At the HSE06+SOC level, the P(O) defect in Cs2RbOCl (space group Cmcm) (1 in 6) shows a computed maximum gap around the Fermi energy of 1.430 eV, a computed E_LUMO − E_HOMO of 1.430 eV, a total magnetic moment per cell of 1 μ_B, a maximum spin magnetic moment on a single atom of 0.330 μ_B and a largest orbital moment magnitude on any atom of 0.012 μ_B. According to DFT-LDA, BiGaO3 (space group P-1) has a computed maximum gap around the Fermi energy of 2.947 eV and a computed E_LUMO − E_HOMO of 2.947 eV. At the HSE06 hybrid DFT level, Cd3SeTe2 (space group C222) shows a computed maximum gap around the Fermi energy of 1.383 eV and a computed E_LUMO − E_HOMO of 1.383 eV. At the HSEsol level, thortveitite-type indium digermanate (space group C2/m) shows a computed maximum gap around the Fermi energy of 3.767 eV and a computed E_LUMO − E_HOMO of 3.767 eV. Experimentally, it has a band gap of 4.43 eV. According to MVS, the Va(S)⁰ defect in MgCdS2 (space group P-4m2) (32-atom cell) has a computed maximum gap around the Fermi energy of 2.900 eV and a computed E_LUMO − E_HOMO of 2.900 eV. According to GGA-PBEsol, a neutral I vacancy in a sheet of Ca2MnI6 (36-atom cell) has a computed maximum gap around the Fermi energy of 1.774 eV and a computed E_LUMO − E_HOMO of 0.000 eV. According to HSE12s, SnSi2Ge3 (space group Pm) has a computed maximum gap around the Fermi energy of 0.688 eV and a computed E_LUMO − E_HOMO of 0.688 eV. At the r2SCAN meta-GGA level, As substituting for Te (site 2 of 2) in Cd7S2Se3Te2 (space group Cm) (1 in 6) shows a computed maximum gap around the Fermi energy of 0.250 eV and a computed E_LUMO − E_HOMO of 0.000 eV. At the r2SCAN+D3(BJ)-ATM level, Mo substituting for Al (6-fold site) in Ca2Al2O5 (space group Ima2) (1 in 8) (remark: doubtful) shows a computed maximum gap around the Fermi energy of 2.061 eV. According to DD-PBE0, the S(Te) defect (next to 2 Mo and 1 W) in WMo3Se6Te2 (space group Pm) (1 in 4) has a computed maximum gap around the Fermi energy of 1.157 eV and a computed E_LUMO − E_HOMO of 1.157 eV. At the GGA-PBEsol level, the Va(O)⁰ defect (next to 2 Cd and 4 Mg) in MgCdO2 (space group Pmmn) (32-atom cell) shows a computed maximum gap around the Fermi energy of 1.179 eV and a computed E_LUMO − E_HOMO of 1.179 eV. According to DSH, the Va(Te)⁰ defect (next to 3 Mo) in WMo3S6Te2 (space group Pm) (24-atom cell) has a computed maximum gap around the Fermi energy of 0.578 eV and a computed E_LUMO − E_HOMO of 0.578 eV. According to GGA-PBEsol, V substituting for Fe in CaFeGaO4 (space group Cmcm) (1 in 6) (remark: doubtful: the moment doesn't fit the electron count, so bands are partly filled on this k-mesh) has a computed maximum gap around the Fermi energy of 0.921 eV and a computed E_LUMO − E_HOMO of 0.000 eV. According to HSE06 hybrid DFT, a neutral Si interstitial in Ag2SiTe3 (space group P21/c) (24-atom cell) has a computed maximum gap around the Fermi energy of 0.492 eV and a computed E_LUMO − E_HOMO of 0.492 eV. At the HSE06+D3(BJ) level, AgBiSBr2 (space group Cmcm) shows a computed maximum gap around the Fermi energy of 1.340 eV and a computed E_LUMO − E_HOMO of 1.340 eV. According to r2SCAN meta-GGA, the Lu(Sn) defect in cubic barium metastannate (space group Pm-3m) (1 in 8) has a computed maximum gap around the Fermi energy of 2.470 eV and a computed E_LUMO − E_HOMO of 0.000 eV. Experiment gives undoped BaSnO3 (cubic perovskite, Pm-3m) a band gap of 2.95 eV (single crystal, optical transmission). According to HISS, the Ge(Sn) defect in wurtzite-stannite copper zinc tin sulphide (1 in 4) has a computed maximum gap around the Fermi energy of 2.107 eV and a computed E_LUMO − E_HOMO of 2.107 eV. At the r2SCAN+D3(BJ)-ATM level, the Va(Te)⁰ defect (site 3 of 3) in MgZn5S3Te3 (space group P3m1) (36-atom cell) shows a computed maximum gap around the Fermi energy of 0.626 eV and a computed E_LUMO − E_HOMO of 0.626 eV. At the HSE06 hybrid DFT level, Ba4Sn3O10 (space group I4/mmm) shows a computed maximum gap around the Fermi energy of 3.132 eV and a computed E_LUMO − E_HOMO of 3.132 eV. According to DD-r2SCANH, SrCrF4 (space group I4/mcm) has a computed maximum gap around the Fermi energy of 7.070 eV, a computed E_LUMO − E_HOMO of 7.070 eV and a maximum spin magnetic moment on a single atom of 3.335 μ_B. According to DD-RSH-CAM, CsLi2H3O3 (space group P2_1/m) has a computed maximum gap around the Fermi energy of 8.752 eV and a computed E_LUMO − E_HOMO of 8.752 eV. According to HISS, Fr2PtH2 (space group I4/mmm) has a computed maximum gap around the Fermi energy of 2.179 eV and a computed E_LUMO − E_HOMO of 2.179 eV. At the r2SCAN+D3(BJ) level, the Se(Sn)⁰ defect (next to 5 S and 1 Se) in HfSn3S7Se (space group Cm) (24-atom cell) shows a computed maximum gap around the Fermi energy of 0.365 eV and a computed E_LUMO − E_HOMO of 0.365 eV. According to HSE06 hybrid DFT, a neutral Br vacancy in FrHClBr (space group Pm) (32-atom cell) has a computed maximum gap around the Fermi energy of 3.303 eV, a computed E_LUMO − E_HOMO of 3.303 eV, a total magnetic moment per cell of 1 μ_B and a maximum spin magnetic moment on a single atom of 0.300 μ_B. At the HSE06 hybrid DFT level, the Te(S) defect in potassium dioxodithiomolybdate (space group C2/c) (1 in 8) shows a computed maximum gap around the Fermi energy of 2.448 eV and a computed E_LUMO − E_HOMO of 2.448 eV. According to HISS, C40 chromium disilicide has a computed maximum gap around the Fermi energy of 1.835 eV and a computed E_LUMO − E_HOMO of 1.835 eV. In the lab, it shows a band gap of 0.3 eV (approximate). At the HSE06 hybrid DFT level, C substituting for O in ZrSiO4 (space group I41/amd) (1 in 24) shows a computed maximum gap around the Fermi energy of 2.717 eV, a computed E_LUMO − E_HOMO of 2.717 eV, a total magnetic moment per cell of 2 μ_B and a maximum spin magnetic moment on a single atom of 0.909 μ_B. In the lab, undoped ZrSiO4 (body-centred tetragonal, I41/amd) shows a band gap of 6.5 eV (approximate). According to SOGGA11, chalcopyrite silver gallium disulfide (space group I-42d) has a computed maximum gap around the Fermi energy of 1.181 eV and a computed E_LUMO − E_HOMO of 1.181 eV. Experiment gives it a band gap of 2.75 eV (chalcopyrite). According to HSE06 hybrid DFT, the H(O) defect (site 8 of 8) in bismuth orthoniobate (space group P-1) (3.12% H) has a computed maximum gap around the Fermi energy of 3.542 eV and a computed E_LUMO − E_HOMO of 0.000 eV. Measurements on undoped BiNbO4 (P-1) find a band gap of 3.36 eV (powder, diffuse reflectance). According to M06-SX, SrMgH4 (space group Cmc2_1) has a computed maximum gap around the Fermi energy of 3.889 eV and a computed E_LUMO − E_HOMO of 3.889 eV. At the DFT-LDA level, the Sn(Sb) defect in Al6As5Sb (space group R3) (1 in 4) shows a computed maximum gap around the Fermi energy of 1.069 eV and a computed E_LUMO − E_HOMO of 0.000 eV. At the HSE06 hybrid DFT level, the Hf(Ti) defect (site 1 of 4) in Ti2Pt2GeSi (space group R3m) (25% Hf) shows a computed maximum gap around the Fermi energy of 1.675 eV and a computed E_LUMO − E_HOMO of 1.675 eV.